First-principles data

| Formula | Symmetry | Case | Functional | Remark | Average volume per atom [Å3/atom] | experiment |
|---|---|---|---|---|---|---|
| Al₄PAs₃ | R3m | at 6 GPa | GFN1-xTB (tight binding) | - | 20.0 | - |
| Ti5Ga | Cmmm | - | DFT-HSE06 | - | 16.6 | - |
| RbCoF₆ | R3̄m | - | r2SCAN+rVV10 | - | 14.4 | - |
| Sr₂Mg₃O₅ | Immm | +0.8% uniaxial strain along [001] | DFT-HSE06 | - | 12.9 | - |
| Y₂FeZnC | P4/mmm | - | DFT-HSE06 | - | 17.7 | - |
| BaCaMg₂ | C2/m | - | DFT-r2SCAN | - | 36.3 | - |
| SrO₂ | Cmcm | +1.5% uniaxial strain along [001] | TM | doubtful: it relaxed to a cell whose proportions differ from the given one's by over 8% | 17.3 | unstrained SrO2 (I4/mmm): volume 13.76 Å³/atom (diffraction) |
| FeRu₃Ga₁₂ | Amm2 | - | DFT-PBEsol | - | 16.9 | - |
| CuGa₃As₂Te₂ | P4̄m2 | -0.5% biaxial strain in the (110) plane | PET-OMat-S+D3(BJ) (machine-learned potential) | - | 24.8 | - |
| Au4S4IBr3 | P1 | - | HSE06+D3(BJ) | - | 24.8 | - |
| SrCa4CdSe6 | C2/m | -1.2% biaxial strain in the (010) plane | DFT-PBEsol | - | 25.2 | - |
| IrRhZnGa | F4̄3m | - | DFT-HSE06 | - | 13.5 | - |
| ZnSiAs₂ | R3m | -2% biaxial strain in the (11-20) plane | DFT-HSE06 | - | 21.5 | - |
| MoV2S6 | R-3 | - | r2SCAN+rVV10 | - | 17.4 | - |
| La₂NiPtSi₂ | Pc | - | MACE-MPA-0 (machine-learned potential) | - | 21.6 | - |
| Mg6La4CuAg | Fmm2 | - | DFT-HSE06 | - | 27.0 | - |
| CaMg2P2 | P-3m1 | -3.6% uniaxial strain along [0001] | B3PW91 | - | 21.2 | - |
| Mg₂VAs₃ | Cmc2₁ | - | DFT-HSE06 | - | 24.9 | - |
| InCl | Cmcm | - | DFT-HSE06 | - | 31.2 | InCl (P213): volume 29.56 Å³/atom (diffraction) |
| YLaPdCu | F4̄3m | - | SevenNet-0 (machine-learned potential) | - | 23.1 | - |
| Hf₂Sn₂SeS | P4mm | - | r2SCANh | - | 20.8 | - |
| Nb2CrRu | Fm-3m | - | r2SCAN-L | - | 15.4 | - |
| Ti2PtNiGe2 | P-4m2 | - | PET-OMat-S (machine-learned potential) | - | 16.6 | - |
| trirutile-type MgBi₂O₆ | - | +2% uniaxial strain along [001] | N12 | - | 12.7 | - |